Simulation summary

## titanium vanadium fluoride (TiVF6) (space group No. 148)
r2SCANh results
average volume per atom: 13.9 Å3/atom

## beryllium manganese chromium oxide (BeMnCrO4) (space group No. 62)
DFT-r2SCAN results
average volume per atom: 9.2 Å3/atom

## silver cobalt bromide (Ag2CoBr4) (space group No. 121)
r2SCAN+rVV10 results
average volume per atom: 29.0 Å3/atom

## CsCl-type HoMg
DFT-r2SCAN results
average volume per atom: 26.9 Å3/atom
lab value: volume = 26.79 Å³/atom (diffraction)